Simulation summary

According to HSEsol, TlCu₂Te₂ (space group I4/mmm, No. 139) has an atomic volume of 24 Å³ per atom.
According to PBE, Na₂AuH₃ (space group R3̄m, No. 166) has an atomic volume of 15 Å³ per atom.
According to r2SCAN, NaBaSb (space group Pnma, No. 62) has an atomic volume of 35 Å³ per atom.
At the PBE level, PbI₂ (space group P31c, No. 159) shows an atomic volume of 48 Å³ per atom. Experiment gives PbI2 (R-3m) a volume of 41.84 Å³/atom (diffraction).
According to PBE, NdTa₃S₆ (space group P6₃22, No. 182) has an atomic volume of 21 Å³ per atom.
According to r²SCAN+U, LiMn2GaO6 (space group R3) has an atomic volume of 9 Å³ per atom.
According to r2SCAN, Li4PdCdGe2 (space group R3m) has an atomic volume of 15 Å³ per atom.
At the PBE level, Rh₂VSi (space group I4/mmm, No. 139) shows an atomic volume of 13 Å³ per atom.